{"formula": "NbFe2Te3", "sg": "P21/m", "xc": "rVV10", "density of states within about 0.4 eV of the Fermi level [states/eV per atom]": 0.550, "spin polarisation near the Fermi level [%]": -22.35, "shear modulus (Hill average) [GPa]": 19.10, "Young's modulus (Hill average) [GPa]": 48.70, "largest spin moment on one atom [μB]": 2.423, "Poisson's ratio (Hill average)": 0.275}
{"formula": "LaAuIn5", "sg": "P4/mmm", "case": "Pb substituting for In (12-fold site), 1 in 20", "xc": "HSEsol", "density of states within about 0.4 eV of the Fermi level [states/eV per atom]": 0.387}
{"formula": "VNbO4", "sg": "Pmma", "case": "neutral V interstitial, 24-atom cell", "xc": "LDA+U", "density of states within about 0.4 eV of the Fermi level [states/eV per atom]": 0.221, "spin polarisation near the Fermi level [%]": 9.29, "net spin moment of the cell [μB]": 11.03, "largest spin moment on one atom [μB]": 2.684}
{"formula": "triclinic BaBiO₃", "sg": "P1̄, triclinic", "xc": "HSE03", "density of states within about 0.4 eV of the Fermi level [states/eV per atom]": 0.007}
{"formula": "orthorhombic Sr₅MgZn₂", "sg": "Fmmm, orthorhombic", "case": "neutral V_{Mg}, 32 atoms per supercell", "xc": "HISS", "density of states within about 0.4 eV of the Fermi level [states/eV per atom]": 0.911}
{"formula": "tetragonal Mg₄Pd₃In", "sg": "P4/mmm, tetragonal", "xc": "DFT-PBEsol", "density of states within about 0.4 eV of the Fermi level [states/eV per atom]": 0.342}
{"formula": "trigonal TiPtTe₄", "sg": "P3̄m1, trigonal", "xc": "mBEEF", "density of states within about 0.4 eV of the Fermi level [states/eV per atom]": 0.466}
{"formula": "orthorhombic Ba₂Zn₄Ga₃Ge", "sg": "C222, orthorhombic", "case": "neutral Ga_{Zn} (site 1 of 3), 30 atoms per supercell", "xc": "DFT-PBEsol", "density of states within about 0.4 eV of the Fermi level [states/eV per atom]": 0.411}
{"formula": "Cu3Au-type MnPt₃", "expt.": "ordered moment = 3.6 μB (for Mn, 77 K, neutron diffraction with magnetization)", "xc": "vdW-DF-cx", "density of states within about 0.4 eV of the Fermi level [states/eV per atom]": 0.835, "spin polarisation near the Fermi level [%]": 35.36, "largest spin moment on one atom [μB]": 3.795}
{"formula": "HfAg3S4", "sg": "P-43m", "case": "V substituting for Hf, 1 in 4", "xc": "HISS", "density of states within about 0.4 eV of the Fermi level [states/eV per atom]": 0.483}
{"formula": "hexagonal Hf₂CoAl₃", "sg": "P6₃/mmc, hexagonal", "case": "neutral V_{Hf}, 36 atoms per supercell", "xc": "DFT-HSE06", "density of states within about 0.4 eV of the Fermi level [states/eV per atom]": 0.431, "spin polarisation near the Fermi level [%]": 13.40, "largest spin moment on one atom [μB]": 1.731}
{"formula": "tetragonal Zr₂RuGe₂", "sg": "P4/mbm, tetragonal", "case": "neutral V_{Ge}, 30 atoms per supercell", "xc": "DFT-r2SCAN", "density of states within about 0.4 eV of the Fermi level [states/eV per atom]": 0.503}